{"compound": "InAlN2 (indium aluminum nitride)", "space_group": "P3m1, no. 156", "method": "PET-OMat-S (machine-learned potential)", "atomic volume [Å³/atom]": 13.2}
{"compound": "tungsten(VI) sulfide", "space_group": "P4/ncc, no. 130", "system": "at 1.5 GPa", "method": "PET-OMat-S (machine-learned potential)", "atomic volume [Å³/atom]": 24.3}
{"compound": "intermetallic FePdNi", "space_group": "Imm2, no. 44", "system": "-2% uniaxial strain along [010]", "method": "MACE-MPA-0 (machine-learned potential)", "atomic volume [Å³/atom]": 13.0}
{"compound": "ZnHgTe2 (zinc mercury telluride)", "space_group": "R3m, no. 160", "system": "+2% biaxial strain in the (0001) plane", "method": "PET-OMAD-S (machine-learned potential)", "atomic volume [Å³/atom]": 32.0}
{"compound": "rock-salt TiN", "space_group": "Fm-3m", "system": "-1.5% uniaxial strain along [001]", "method": "PBE", "atomic volume [Å³/atom]": 9.5, "experiment": "unstrained TiN (Fm-3m): volume 9.49 Å³/atom (diffraction)"}
{"compound": "TaMo3Te8 (tantalum molybdenum telluride)", "space_group": "P-6m2, no. 187", "method": "rev-vdW-DF2", "atomic volume [Å³/atom]": 25.7}
{"compound": "V2CSi", "space_group": "R-3m", "system": "+1.5% biaxial strain in the (0001) plane", "method": "SevenNet-l3i5 (machine-learned potential)", "atomic volume [Å³/atom]": 11.7}
{"compound": "spinel Cr2LiO4", "method": "PET-OMat-S (machine-learned potential)", "atomic volume [Å³/atom]": 10.4}
{"compound": "PbO-type ferrous telluride", "method": "rev-vdW-DF2", "atomic volume [Å³/atom]": 21.2, "experiment": "FeTe (P63/mmc): volume 17.67 Å³/atom (diffraction)"}
{"compound": "CaZn2P2 (calcium zinc phosphide)", "space_group": "P-3m1, no. 164", "system": "-1% uniaxial strain along [0001]", "method": "PBEsol", "atomic volume [Å³/atom]": 18.4, "experiment": "unstrained CaZn2P2 (P-3m1): volume 19.31 Å³/atom (diffraction)"}
{"compound": "intermetallic AuBiSn2", "space_group": "P-3m1, no. 164", "method": "WC", "atomic volume [Å³/atom]": 27.5}
{"compound": "Ta4WN5", "space_group": "P-6m2", "system": "-2% uniaxial strain along [0001]", "method": "PBEsol", "atomic volume [Å³/atom]": 10.4}
{"compound": "Cd2Mg2O3S", "space_group": "P4/mmm, no. 123", "method": "PBEsol", "atomic volume [Å³/atom]": 13.5}
{"compound": "LuWAs3 (lutetium tungsten arsenide)", "space_group": "R-3c, no. 167", "system": "at 4 GPa", "method": "PET-OMAD-S (machine-learned potential)", "atomic volume [Å³/atom]": 19.7}
{"compound": "Hf3ZrO8 (hafnium zirconium oxide)", "space_group": "P1, no. 1", "system": "-1.5% biaxial strain in the (001) plane", "method": "r2SCAN", "atomic volume [Å³/atom]": 10.9}
{"compound": "SnWO5 (tin tungsten oxide)", "space_group": "I4mm, no. 107", "system": "at 20 GPa", "method": "PBE", "atomic volume [Å³/atom]": 13.9}